{"compound": "orthorhombic BeScAlSnO6", "space_group": "Pna21", "method": "r2SCAN meta-GGA", "bulk modulus [GPa]": 170}
{"compound": "cubic K2PdH6", "space_group": "Fm-3m", "method": "r2SCAN+rVV10", "bulk modulus [GPa]": 19}
{"compound": "hexagonal In2PbSnBi2", "space_group": "P-6m2", "method": "r2SCAN meta-GGA", "bulk modulus [GPa]": 47}
{"compound": "tetragonal Zn2AlPN4", "space_group": "I-4", "method": "r2SCAN meta-GGA", "bulk modulus [GPa]": 204}
{"compound": "monoclinic AcGaN2", "space_group": "P21/c", "method": "r2SCAN meta-GGA", "bulk modulus [GPa]": 108}
{"compound": "monoclinic Sr4HgSi", "space_group": "P21/m", "method": "r2SCAN meta-GGA", "bulk modulus [GPa]": 26}
{"compound": "tetragonal LaY2Ga", "space_group": "P4/mmm", "method": "r2SCAN meta-GGA", "bulk modulus [GPa]": 45}
{"compound": "Ba2AuP", "space_group": "I41/amd", "method": "r2SCAN+rVV10", "bulk modulus [GPa]": 32}
{"compound": "Hf2WTe2", "space_group": "I4/mmm", "method": "r2SCAN+rVV10", "bulk modulus [GPa]": 65}
{"compound": "cubic TiNbRu2", "space_group": "Pm-3m", "method": "r2SCAN meta-GGA", "bulk modulus [GPa]": 240}
{"compound": "tetragonal Hf2TiN3", "space_group": "I4/mmm", "method": "r2SCAN meta-GGA", "bulk modulus [GPa]": 276}
{"compound": "Cu3Si", "space_group": "Pmmn", "method": "r2SCAN meta-GGA", "bulk modulus [GPa]": 164}
{"compound": "triclinic BaPbLa2Ga2O8", "space_group": "P-1", "method": "r2SCAN meta-GGA", "bulk modulus [GPa]": 96}
{"compound": "orthorhombic Th4CHS", "space_group": "Imma", "method": "r2SCAN meta-GGA", "bulk modulus [GPa]": 86}
{"compound": "Sc3Ti4N8", "space_group": "R-3m", "method": "r2SCAN meta-GGA", "bulk modulus [GPa]": 233}
{"compound": "cubic Mn3ScO6", "space_group": "Ia-3", "method": "r2SCAN meta-GGA", "bulk modulus [GPa]": 170}
{"compound": "tetragonal MgZnO2", "space_group": "I41/amd", "method": "r2SCAN meta-GGA", "bulk modulus [GPa]": 179}
{"compound": "orthorhombic ScMgB4", "space_group": "Pmma", "method": "r2SCAN meta-GGA", "bulk modulus [GPa]": 175}
{"compound": "orthorhombic calcium orthostannate (Ca2SnO4)", "space_group": "Pbca", "method": "r2SCAN meta-GGA", "bulk modulus [GPa]": 133, "lab value": "Ca2SnO4 (orthorhombic Pb2PtO4-type, Pbam): bulk modulus = 125 GPa (300 K, high-pressure synchrotron powder XRD)"}
{"compound": "rhombohedral Sc3Ti4N7", "space_group": "R3", "method": "r2SCAN meta-GGA", "bulk modulus [GPa]": 256}
{"compound": "(C2H6)(CH4)(HCl)2(PBrF2)", "space_group": "P-1", "method": "r2SCAN+rVV10", "bulk modulus [GPa]": 6}
{"compound": "monoclinic RbTiO(NO3)3", "space_group": "P21/c", "method": "r2SCAN+rVV10", "bulk modulus [GPa]": 18}
{"compound": "triclinic GaAlH4SeSBrCl5", "space_group": "P1", "method": "r2SCAN+rVV10", "bulk modulus [GPa]": 10}
{"compound": "rhombohedral tin(II) metaphosphate (SnP2O6)", "space_group": "R-3", "method": "r2SCAN meta-GGA", "bulk modulus [GPa]": 58}